Computed values

Q: What does DFT (r2SCAN) give for TiNb5 [Cmmm] (at 7.5 GPa)?
A: The cell parameter a is 4.579 Å, the cell length b is 13.75 Å, the lattice parameter c is 3.258 Å, the density ρ is 8.293 g/cm3 and the mean distance to the closest neighbouring atom is 2.790 Å.

Q: What does DFT (r2SCAN) give for scheelite lutetium niobate [I41/a] (under biaxial strain of +1% in the (001) plane)?
A: The cell parameter a is 5.186 Å, the lattice parameter c is 10.75 Å, the density ρ is 7.626 g/cm3, the mean distance to the closest neighbouring atom is 1.952 Å, the shortest Lu–neighbor distance in the first coordination shell is 2.313 Å and the largest Lu–ligand distance in the first coordination shell is 2.337 Å.

Task: estimate the DFT (r2SCAN) result for ordered In0.5Al0.5P [P-4m2] (under biaxial strain of +1.5% in the (110) plane).
Answer: cell parameter a 4.013 Å, lattice parameter c 5.775 Å, density ρ 3.640 g/cm3, mean distance to the closest neighbouring atom 2.436 Å, shortest Al–neighbor distance in the first coordination shell 2.399 Å and largest Al–ligand distance in the first coordination shell 2.399 Å

Experimentally, unstrained AlPtTi (P63/mmc) has a = 4.393, c = 5.484 Å (single crystal, single-crystal X-ray diffraction).
Task: estimate the DFT (r2SCAN) result for AlPtTi [P63/mmc] (under uniaxial strain of +2.4% in the [11-20] direction).
Answer: cell parameter a 4.409 Å, lattice parameter c 5.401 Å, density ρ 9.710 g/cm3, mean distance to the closest neighbouring atom 2.591 Å, shortest Al–neighbor distance in the first coordination shell 2.536 Å and largest Al–ligand distance in the first coordination shell 2.917 Å

Q: What does DFT (r2SCAN) give for Cu2STe [P-4m2]?
A: The cell parameter a is 3.811 Å, the lattice parameter c is 5.686 Å, the density ρ is 5.764 g/cm3 and the mean distance to the closest neighbouring atom is 2.308 Å.

Q: What does DFT (r2SCAN) give for BaCaAu2Sb2 [P-3m1]?
A: The cell parameter a is 4.721 Å, the lattice parameter c is 8.759 Å, the density ρ is 8.005 g/cm3 and the mean distance to the closest neighbouring atom is 2.967 Å.

Experimentally, Pd2Ta (Immm) has a = 2.896, b = 3.79, c = 8.397 Å (diffraction, on the paper's own axes).
Task: estimate the DFT (r2SCAN) result for Pd2Ta [Immm] (under biaxial strain of -2.25% in the (100) plane).
Answer: cell parameter a 2.976 Å, cell length b 3.754 Å, lattice parameter c 8.254 Å, density ρ 14.18 g/cm3, mean distance to the closest neighbouring atom 2.739 Å and shortest Ta–neighbor distance in the first coordination shell 2.757 Å

Task: estimate the DFT (r2SCAN) result for BaZnOS (barium zinc oxysulfide) [P63mc].
Answer: cell parameter a 4.055 Å, lattice parameter c 12.06 Å, density ρ 4.848 g/cm3 and mean distance to the closest neighbouring atom 2.189 Å

Task: estimate the DFT (r2SCAN) result for Al4NP3 [Amm2].
Answer: cell parameter a 3.669 Å, cell length b 7.378 Å, lattice parameter c 10.37 Å, density ρ 2.543 g/cm3 and mean distance to the closest neighbouring atom 2.144 Å

Task: estimate the DFT (PBEsol) result for PdTi5 [P4/mmm].
Answer: cell parameter a 2.896 Å, lattice parameter c 11.56 Å, density ρ 5.921 g/cm3 and mean distance to the closest neighbouring atom 2.790 Å

When unstrained GaSb (F-43m) is measured, a = 6.09 Å (single crystal, 300 K) and the density is 5.6 g/cm³.
Task: estimate the DFT (r2SCAN) result for zinc-blende gallium antimonide [F-43m] (under biaxial strain of +1.6% in the (111) plane).
Answer: cell parameter a 6.183 Å, density ρ 5.382 g/cm3, mean distance to the closest neighbouring atom 2.658 Å, shortest Sb–neighbor distance in the first coordination shell 2.658 Å, largest Sb–ligand distance in the first coordination shell 2.684 Å and out-of-plane strain normal to (111) -0.696 %

Task: estimate the DFT (r2SCAN) result for Tl2Cu2Se3S [C2] (under 4 GPa).
Answer: cell parameter a 12.80 Å, cell length b 5.711 Å, lattice parameter c 5.706 Å, density ρ 7.159 g/cm3, mean distance to the closest neighbouring atom 2.364 Å and mean Tl-site bond distance (CN = 4) 2.639 Å

Task: estimate the hybrid DFT (HSE06) result for AlNbO4 [Cmmm].
Answer: cell parameter a 6.357 Å, cell length b 6.489 Å, lattice parameter c 2.976 Å, density ρ 4.974 g/cm3 and mean distance to the closest neighbouring atom 1.938 Å

Task: estimate the DFT (r2SCAN) result for Al2GaScInN5 [Cm].
Answer: cell parameter a 16.93 Å, cell length b 3.251 Å, lattice parameter c 4.640 Å, density ρ 4.775 g/cm3, mean distance to the closest neighbouring atom 1.947 Å and conventional-cell β 105.7 °

Task: estimate the DFT (r2SCAN) result for LaPdNiZn [R3m].
Answer: cell parameter a 4.285 Å, lattice parameter c 14.55 Å, density ρ 7.952 g/cm3 and mean distance to the closest neighbouring atom 2.622 Å

Q: What does hybrid DFT (HSE06) give for AlIn3P2As2 [Amm2]?
A: The cell parameter a is 4.159 Å, the cell length b is 8.348 Å, the lattice parameter c is 11.80 Å, the density ρ is 4.730 g/cm3, the mean distance to the closest neighbouring atom is 2.498 Å and the shortest P–neighbor distance in the first coordination shell is 2.455 Å.

Task: estimate the DFT (r2SCAN) result for La2NiP2 [I4/mmm].
Answer: cell parameter a 4.221 Å, lattice parameter c 13.96 Å, density ρ 5.322 g/cm3, mean distance to the closest neighbouring atom 2.421 Å, shortest La–neighbor distance in the first coordination shell 2.860 Å and largest La–ligand distance in the first coordination shell 2.988 Å

When Ge2N2O (Cmc21) is measured, a = 9.312, b = 5.755, c = 5.105 Å (time-of-flight neutron diffraction, on the paper's own axes).
Q: What does DFT (r2SCAN) give for Ge2N2O [Cmc21] (+1.6% biaxial strain in the (001) plane)?
A: The cell parameter a is 9.479 Å, the cell length b is 5.867 Å, the lattice parameter c is 5.106 Å, the density ρ is 4.428 g/cm3, the mean distance to the closest neighbouring atom is 1.788 Å and the shortest Ge–neighbor distance in the first coordination shell is 1.764 Å.

Task: estimate the DFT (r2SCAN) result for Pt5W [P-62m] (under 4.5 GPa).
Answer: cell parameter a 4.791 Å, lattice parameter c 4.539 Å, density ρ 21.34 g/cm3, mean distance to the closest neighbouring atom 2.742 Å, shortest Pt–neighbor distance in the first coordination shell 2.719 Å and largest Pt–ligand distance in the first coordination shell 2.790 Å

Q: What does hybrid DFT (HSE06) give for ZnLaPO [R-3m]?
A: The cell parameter a is 4.034 Å, the lattice parameter c is 31.52 Å, the density ρ is 5.635 g/cm3, the mean distance to the closest neighbouring atom is 2.421 Å, the shortest Zn–neighbor distance in the first coordination shell is 2.432 Å and the largest Zn–ligand distance in the first coordination shell is 2.543 Å.

As measured, Na3TeF (Pm-3m) has a = 4.703 Å (powder, X-ray diffraction).
Q: What does hybrid DFT (HSE06) give for Na3TeF [Pm-3m]?
A: The cell parameter a is 4.686 Å, the density ρ is 3.478 g/cm3, the mean distance to the closest neighbouring atom is 2.537 Å, the shortest Te–neighbor distance in the first coordination shell is 3.314 Å and the largest Te–ligand distance in the first coordination shell is 3.314 Å.

Task: estimate the DFT (r2SCAN) result for Al2InBN4 [P-42m] (under biaxial strain of +1% in the (001) plane).
Answer: cell parameter a 4.425 Å, lattice parameter c 4.230 Å, density ρ 4.724 g/cm3, mean distance to the closest neighbouring atom 1.784 Å, shortest B–neighbor distance in the first coordination shell 1.669 Å and largest B–ligand distance in the first coordination shell 1.669 Å

Q: What does DFT (r2SCAN) give for La2InSi2 [Immm]?
A: The cell parameter a is 4.436 Å, the cell length b is 6.110 Å, the lattice parameter c is 9.351 Å, the density ρ is 5.881 g/cm3 and the mean distance to the closest neighbouring atom is 2.806 Å.

Q: What does DFT (r2SCAN) give for Cu5Pd3 [Cmmm] (under uniaxial strain of +0.8% in the [001] direction)?
A: The cell parameter a is 6.917 Å, the cell length b is 7.690 Å, the lattice parameter c is 3.871 Å, the density ρ is 10.28 g/cm3, the mean distance to the closest neighbouring atom is 2.563 Å and the shortest Pd–neighbor distance in the first coordination shell is 2.540 Å.

Task: estimate the DFT (PBEsol) result for BiScBa2O6 [R-3] (under biaxial strain of +1% in the (0001) plane).
Answer: cell parameter a 5.963 Å, lattice parameter c 14.33 Å, density ρ 7.051 g/cm3, mean distance to the closest neighbouring atom 2.241 Å, shortest Bi–neighbor distance in the first coordination shell 2.107 Å and largest Bi–ligand distance in the first coordination shell 2.107 Å

Q: What does DFT (r2SCAN) give for PtCuF6 [R-3] (under uniaxial strain of -1% in the [0001] direction)?
A: The cell parameter a is 4.969 Å, the lattice parameter c is 13.61 Å, the density ρ is 6.376 g/cm3, the mean distance to the closest neighbouring atom is 1.956 Å, the shortest Pt–neighbor distance in the first coordination shell is 1.952 Å and the largest Pt–ligand distance in the first coordination shell is 1.952 Å.

When unstrained Al4SiC4 (hexagonal, P63mc) is measured, the density is 3.03 g/cm³. When unstrained Al4SiC4 (hexagonal, Al/Si disordered on 2a sites, P63mc) is measured, a = 3.275, c = 21.708 Å (300 K, neutron powder diffraction).
Task: estimate the hybrid DFT (HSE06) result for α-Al4SiC4 (under biaxial strain of +1.5% in the (0001) plane).
Answer: cell parameter a 3.320 Å, lattice parameter c 21.58 Å, density ρ 2.968 g/cm3, mean distance to the closest neighbouring atom 1.943 Å, shortest C–neighbor distance in the first coordination shell 1.857 Å and largest C–ligand distance in the first coordination shell 2.166 Å

Q: What does DFT (PBEsol) give for Zn2Au2CaSr [C2/m]?
A: The cell parameter a is 7.814 Å, the cell length b is 4.504 Å, the lattice parameter c is 7.709 Å, the density ρ is 7.986 g/cm3, the mean distance to the closest neighbouring atom is 2.813 Å and the mean interatomic distance between strontium and its 14 nearest neighbouring atoms is 3.447 Å.

When CdTe (F-43m) is measured, the density is 6 g/cm³ (300 K).
Q: What does DFT (PBEsol) give for CdTe (cadmium telluride) [Pnma]?
A: The cell parameter a is 7.090 Å, the cell length b is 4.746 Å, the lattice parameter c is 7.699 Å, the density ρ is 6.153 g/cm3 and the mean distance to the closest neighbouring atom is 2.802 Å.

Q: What does DFT (PBEsol) give for AlGaScN3 [Imm2] (under 7.5 GPa)?
A: The cell parameter a is 2.971 Å, the cell length b is 4.285 Å, the lattice parameter c is 8.860 Å, the density ρ is 5.410 g/cm3, the mean distance to the closest neighbouring atom is 2.049 Å and the shortest N–neighbor distance in the first coordination shell is 2.014 Å.

Q: What does DFT (r2SCAN) give for GaBP2 [R3m] (under biaxial strain of +2% in the (0001) plane)?
A: The cell parameter a is 3.598 Å, the lattice parameter c is 17.50 Å, the density ρ is 3.618 g/cm3, the mean distance to the closest neighbouring atom is 2.090 Å, the shortest B–neighbor distance in the first coordination shell is 1.960 Å and the largest B–ligand distance in the first coordination shell is 2.166 Å.

Experimentally, CaCo2Ge2 (I4/mmm) has a = 4, c = 10.33 Å.
Q: What does DFT (PBEsol) give for CaCo2Ge2 [I4/mmm]?
A: The cell parameter a is 3.912 Å, the lattice parameter c is 10.21 Å, the density ρ is 6.441 g/cm3 and the mean distance to the closest neighbouring atom is 2.458 Å.